PBE predicts that BaH2B2O5 (Cm) has an atomic volume of 11.3 Å3/atom. Experiment gives BaH2B2O5 (P2/c) a volume of 9.91 Å³/atom (293 K, diffraction).
r²SCAN gives Cu3MnO5 (C2221, orthorhombic) an atomic volume of 9.6 Å3/atom.
r²SCAN predicts that Ag3F7Mg2 (I4/mmm, tetragonal) has an atomic volume of 12.6 Å3/atom.
HSEsol gives Cl13Cs3SiSn3 (P-3, trigonal) an atomic volume of 44.6 Å3/atom.
r2SCAN+U gives Mo2O11Ta2 (R-3m, rhombohedral) an atomic volume of 15.8 Å3/atom.
r²SCAN predicts that Mg2Ru5SbSn2 (C2/m, monoclinic) has an atomic volume of 15.7 Å3/atom.
r2SCAN+U+rVV10 gives BaNiO5Y2 (Immm, orthorhombic) an atomic volume of 13.6 Å3/atom. In the lab, it shows a volume of 13.63 Å³/atom (294 K, diffraction).
r²SCAN predicts that Fe2IrSi (R-3m, rhombohedral) has an atomic volume of 12.2 Å3/atom.
PBE predicts that NiHf2Te2 (R-3m) has an atomic volume of 25.0 Å3/atom.
r²SCAN predicts that Cu2MgO2 (P41212, tetragonal) has an atomic volume of 12.1 Å3/atom.
HSE06 predicts that wurtzite GaP (P63mc) has an atomic volume of 20.4 Å3/atom. In the lab, GaP (F-43m) shows a volume of 20.24 Å³/atom (diffraction).
r2SCAN+D4 predicts that P2Br3Cl4 (P-1) has an atomic volume of 31.8 Å3/atom.